Crystal, Symmetry, Case, Functional, Remark, Volume [Å³ per atom], expt.
Al4PN3, Cm, -, DFT (PBEsol), -, 12.6, -
In4P3N, P-43m, -0.8% biaxial strain in the (001) plane, DFT (PBE), -, 23.3, -
Ni6GeO8, P63mc, -, PBE+U, -, 16.0, -
NbVO5, Pnma, +3.6% biaxial strain in the (001) plane, MACE-MPA-0+D3(BJ) (machine-learned potential), -, 17.5, -
Tl6VNbO8, Amm2, +0.8% isotropic strain within the (001) plane, DFT (PBE), -, 21.9, -
Pt2Pd3Ge2Sn3, P3m1, -, DFT (PBEsol), -, 19.7, -
MgZn2O3, Cm, +2.4% isotropic strain within the (100) plane, rigid-ion Morse (force field), -, 12.0, -
CoCu, Pmmn, -, EAM (force field), -, 11.5, -
Cu2ZnSnS4, I-4, +3% uniaxial strain along [100], DFT (PBE), -, 20.6, "unstrained Cu2ZnSnS4 (I-4): volume = 20.02 Å³/atom (293 K, diffraction)"
Cu2SSe, P-6m2, -, DFT (PBEsol), -, 17.9, -
EuTb2Cr2O7, C2/m, -, PBE+U, -, 12.5, -
WSe3, P6/mmm, external pressure of 8 GPa, DFT (PBEsol), -, 28.5, -
SrZn2PAs, P4mm, -, DFT (PBEsol), -, 23.4, -
rock-salt TiN, Fm-3m, -, DFT-LDA, -, 9.1, volume = 9.49 Å³/atom (diffraction)
Heusler LaAg2In, -, +2.25% isotropic strain within the (110) plane, DFT (PBEsol), -, 22.9, unstrained LaAg2In (Fm-3m): volume = 22.90 Å³/atom (diffraction)
Mg2Mn2N, P4/mmm, -, PET-OMat-S (machine-learned potential), not the ground state, 14.2, -
diaspore-type ScHO2, -, -, MACE-MPA-0 (machine-learned potential), -, 10.0, -
PbSi3C2Ge2, Cmm2, -1% uniaxial deformation along [001], DFT (r2SCAN), -, 16.8, -
PtPdSi, Pm, +2.25% isotropic strain within the (001) plane, SevenNet-l3i5 (machine-learned potential), -, 14.9, -
PtGe, P213, -, DFT-LDA, -, 15.7, PtGe (Pnma): volume = 16.14 Å³/atom (diffraction)
Ga2NP, P3m1, -, DFT (r2SCAN), -, 15.6, -
NbTi3O8, Pmm2, -, MACE-MPA-0 (machine-learned potential), -, 18.1, -
B31 NiSi, -, -, MACE-MPA-0 (machine-learned potential), -, 12.1, volume = 12.15 Å³/atom (diffraction)
Gd2AuSn4, P-4m2, +1.2% uniaxial deformation along [100], DFT (PBEsol), -, 25.6, -